DFT results

Q: What does DFT (PBEsol) give for cubic Laves phase NbCr<sub>2</sub> (-2% isotropic strain within the (111) plane)?
A: The density of states within about 0.2 eV of the Fermi level is 1.039 states/eV per atom, the energy relative to the unstrained cell is 11.76 meV/atom and the mean in-plane stress, positive in tension is -7.223 GPa.

Q: What does MACE-MPA-0+D3(BJ) (machine-learned potential) give for monoclinic As<sub>4</sub>OSe<sub>4</sub>Te in Cm, no. 8?
A: The energy of formation is -0.21 eV per atom.

Q: What does DFT (PBEsol) give for δ′-NbN in P63/mmc (remark: doubtful)?
A: The mean Fermi velocity is 4.791 10⁵ m/s.

Measurements on In (I4/mmm) find a plasma energy of 10.9 eV (unrestricted Drude plus two-Lorentz fit).
Task: estimate the r²SCAN+rVV10 result for In in I4/mmm.
Answer: density of states within about 0.2 eV of the Fermi level 0.417 states/eV per atom, mean Fermi velocity 15.99 10⁵ m/s, Drude plasma energy (mean over directions) 11.01 eV, Drude plasma energy (in the basal plane) 11.23 eV, Drude plasma energy (along c) 10.56 eV and resistivity times mean free path, ρλ (mean over directions) 6.964 10⁻¹⁶ Ω m²

Experimentally, SiO2 (P3221) has a formation enthalpy of -209.9 kcal/mol (quartz, 298 K).
Task: estimate the revPBE result for alpha-quartz SiO<sub>2</sub>.
Answer: energy of formation -2.65 eV per atom

Experimentally, unstrained Co3Sn2S2 (shandite, R-3m) has a saturation moment per atom of 0.124 μB (single crystal).
Q: What does HSE06 hybrid DFT give for rhombohedral Co<sub>3</sub>Sn<sub>2</sub>S<sub>2</sub> in R-3m, no. 166 (+1% equibiaxial strain in (0001), other strain components zero)?
A: The net moment is 0.14 μB per atom.

Task: estimate the r2SCAN meta-GGA result for cubic Ga<sub>4</sub>As<sub>3</sub>N in P-43m, no. 215 (remark: doubtful).
Answer: density of states within about 0.2 eV of the Fermi level 0.052 states/eV per atom

Q: What does MACE-MPA-0+D3(BJ) (machine-learned potential) give for thortveitite-type Mg2As2O7 in C2/m?
A: The energy of formation is -2.06 eV per atom.

Task: estimate the DFT (PBE) result for orthorhombic Sc<sub>2</sub>InN<sub>3</sub> in Immm, no. 71 (at p = 4 GPa).
Answer: lattice constant a 3.232 Å, lattice constant b 4.557 Å, lattice constant c 9.619 Å, density 5.786 g/cm³, mean distance to the nearest neighbour 2.234 Å and shortest distance from Sc to its first shell of neighbours 2.211 Å

Q: What does DFT (PBEsol) give for monoclinic ZrS<sub>2</sub> in P2<sub>1</sub>/c, no. 14 (+1.5% uniaxial deformation along [001])?
A: The volume is 20.0 Å³ per atom.

Q: What does DFT (PBEsol) give for monoclinic Y<sub>3</sub>In<sub>2</sub>Al<sub>2</sub>GaN<sub>8</sub> in Cm, no. 8 (+1.2% uniaxial deformation along [100])?
A: The mean electron mass is 0.53 electron masses.

Task: estimate the DFT (PBEsol) result for orthorhombic Cs<sub>2</sub>MnSe<sub>2</sub> in Ibam, no. 72.
Answer: largest spin moment on one atom 4.187 μB

Q: What does PET-OMat-S (machine-learned potential) give for hexagonal Li<sub>6</sub>CS in P-6m2, no. 187?
A: The volume is 12.3 Å³ per atom.

Q: What does MACE-MPA-0 (machine-learned potential) give for rhombohedral TaNb<sub>3</sub>C<sub>2</sub>N<sub>2</sub> in R-3m, no. 166 (-1.6% isotropic strain within the (0001) plane)?
A: The volume is 11.0 Å³ per atom.

Task: estimate the r2SCAN meta-GGA result for monoclinic In<sub>2</sub>GaAlP<sub>4</sub> in Cm, no. 8 (remark: without LO-TO splitting).
Answer: top optical phonon 428 cm⁻¹

Task: estimate the DFT (PBEsol) result for gamma-TiCu in P4/nmm (+2.25% biaxial strain in the (001) plane).
Answer: density of states within about 0.2 eV of the Fermi level 0.605 states/eV per atom, mean Fermi velocity 3.748 10⁵ m/s, energy relative to the unstrained cell 6.743 meV/atom and mean in-plane stress, positive in tension 4.117 GPa